Computed values

SevenNet-l3i5 (machine-learned potential) predicts that BiScO₃ (space group #155) has a mean atomic volume of 14.3 Å³/atom. Experimentally, BiScO3 (C2) has a volume of 13.73 Å³/atom (diffraction).
PET-OMat-S (machine-learned potential) gives zirconium monocarbide (space group #194) a mean atomic volume of 13.1 Å³/atom. When ZrC (Fm-3m) is measured, the volume is 12.98 Å³/atom (298 K, diffraction).